DFT-HSE06 predicts that the (11-20) surface of AuGa in P63/mmc (7.7 Å film) has a calculated E_gap of 0.00 eV. In experiments on bulk AuGa (Pnma), the band gap is 0 eV (a metal, no gap). DFT-HSE06 predicts that ordered Hf0.25Zr0.75TiAs in Amm2, orthorhombic has a calculated E_gap of 0.00 eV. HSE12s predicts that the (001) surface of Ir2RhAl8 in Immm (17.1 Å film) has a calculated E_gap of 0.00 eV. DFT-HSE06 predicts that Hf5ZrCo2 in Cm has a calculated E_gap of 0.00 eV. GW (G₀W₀@r2SCAN) predicts that the (110) surface of Zn2SnO4 (zinc orthostannate) in Cmmm, orthorhombic (9.6 Å thick layer) has a calculated E_gap of 3.75 eV. BEEF-vdW gives CoPdSi(100) surface in P4/nmm, tetragonal (7.0 Å thick layer) a calculated E_gap of 0.00 eV. DD-RSH-CAM predicts that ordered Li4Sr0.5Ca0.5Bi2 in P2/m, monoclinic has a calculated E_gap of 0.84 eV. SCAN+rVV10 gives delta-lithium aluminate(110) surface (5.5 Å thick layer) a calculated E_gap of 4.44 eV.